Crystal & Space group & System & Method & Remark & Cell volume per atom [Å³/atom] & experiment \\
\hline
tetragonal ordered ZnSe₀.₈Te₀.₂ & I-4m2, #119 & - & PET-OMat-S+D3(BJ) (machine-learned potential) & - & 23.7 & - \\
monoclinic SrSnF₄ & P2₁, #4 & - & PBE & - & 16.6 & - \\
zinc-blende TiC & - & - & PBEsol & - & 12.9 & TiC (Fm-3m): volume = 10.13 Å³/atom (diffraction) \\
orthorhombic GeTi₂O₆ & C222, #21 & - & PBEsol & - & 18.9 & - \\
MgGeSi2As4 & I-4 & - & PET-OMat-S (machine-learned potential) & - & 24.2 & - \\
tetragonal HfZrSiGeO₈ & I-4m2, #119 & - & PBEsol & - & 11.2 & - \\
NiAgCu2 & P2 & +4.5% biaxial strain in the (001) plane & EAM (force field) & - & 13.9 & - \\
KSc2TaO6 & P4mm & - & MACE-MPA-0 (machine-learned potential) & - & 13.3 & - \\
tetragonal AgScSb₂O₇ & I-4m2, #119 & at a pressure of 2.5 GPa & PW91 & - & 14.4 & - \\
bcc Rb & - & - & SevenNet-l3i5 (machine-learned potential) & - & 96.6 & volume = 88.56 Å³/atom (90 K, diffraction) \\
hexagonal HfS₂ & P6₃mc, #186 & - & r2SCAN+D3(BJ) & doubtful & 22.4 & - \\
Pt3IrGe2Si2 & Pm & -1.5% biaxial strain in the (010) plane & PET-MAD-S 1.6 (machine-learned potential) & - & 15.3 & - \\